DFT results

indium gallium titanium bromide (InGa2TiBr6) [P-1] was studied in hybrid DFT (HSE06), where its theoretical band-gap energy equals 1.22 eV.
scandium tantalum oxide (Sc6TaO12) [R-3] was studied in hybrid DFT (HSE06), where its theoretical band-gap energy equals 0.00 eV.
Within DFT (r2SCAN), the Ti-V-Fe compound Ti3VFe8 [R3m] is found to have a theoretical band-gap energy of 0.00 eV.
Within r2SCAN+U, rubidium actinium copper oxide (RbAcCuO3) [C2/m] is found to have a theoretical band-gap energy of 1.65 eV.
C2H5N3O4S2 [P2_12_12_1] was studied in hybrid DFT (HSE06), where its theoretical band-gap energy equals 5.29 eV.
Within hybrid DFT (HSE06), ordered Sr0.5Ca0.5N [C2/m] is found to have a theoretical band-gap energy of 1.23 eV.
Within r2SCAN+rVV10, Tb3NTe3 [P2_1/c] (remark: 4f levels left out) is found to have a theoretical band-gap energy of 1.37 eV.
Na2LiSrBr5 [Cmc21] was studied in hybrid DFT (HSE06), where its theoretical band-gap energy equals 5.07 eV.
Within hybrid DFT (HSE06), barium calcium silicide (BaCa2Si2) [P2_1/m] is found to have a theoretical band-gap energy of 0.00 eV.
PbTh(PO4)2 [P-1] was studied in hybrid DFT (HSE06), where its theoretical band-gap energy equals 6.09 eV.
Within hybrid DFT (HSE06), C6H5FN2O2 [P2_1/c] is found to have a theoretical band-gap energy of 3.53 eV.
manganese rhodium oxide (MnRh2O4) [Fd-3m] was studied in hybrid DFT (HSE06), where its theoretical band-gap energy equals 2.74 eV.
potassium barium manganese oxide (KBaMnO4) [Pnma] was studied in r2SCAN+U, where its theoretical band-gap energy equals 2.10 eV.
Within r2SCAN+rVV10, Sr2GeS4 [Pnma] is found to have a theoretical band-gap energy of 2.65 eV.
Within r2SCAN+rVV10, C14H8Cl2O2 [P2/c] is found to have a theoretical band-gap energy of 2.34 eV.
orthorhombic BiB3O6 was studied in hybrid DFT (HSE06), where its theoretical band-gap energy equals 5.37 eV. When BiB3O6 (C2) is measured, the band gap is 4.55 eV (single crystal).
C20H13BrO2S [P-1] was studied in hybrid DFT (HSE06), where its theoretical band-gap energy equals 3.35 eV.
Within hybrid DFT (HSE06), sodium calcium cerium fluoride (NaCaCeF6) [P3] is found to have a theoretical band-gap energy of 4.83 eV.
TiS2 [R-3m] was studied in hybrid DFT (HSE06), where its theoretical band-gap energy equals 0.58 eV. When TiS2 (P-3m1) is measured, the band gap is 0.2 eV (approximate, degenerate semiconductor).
Within hybrid DFT (HSE06), sodium manganese tin chloride (Na2MnSnCl6) [R3] is found to have a theoretical band-gap energy of 4.23 eV.
VSe2F5 [P-1] was studied in hybrid DFT (HSE06), where its theoretical band-gap energy equals 0.86 eV.
Within hybrid DFT (HSE06), Hf2V2O8(SO4) [Cc] is found to have a theoretical band-gap energy of 4.59 eV.
Within hybrid DFT (HSE06), C15H11NO3S [P-1] is found to have a theoretical band-gap energy of 3.05 eV.
Within hybrid DFT (HSE06), strontium magnesium boride (SrMgB12) [P4/mmm] is found to have a theoretical band-gap energy of 0.75 eV.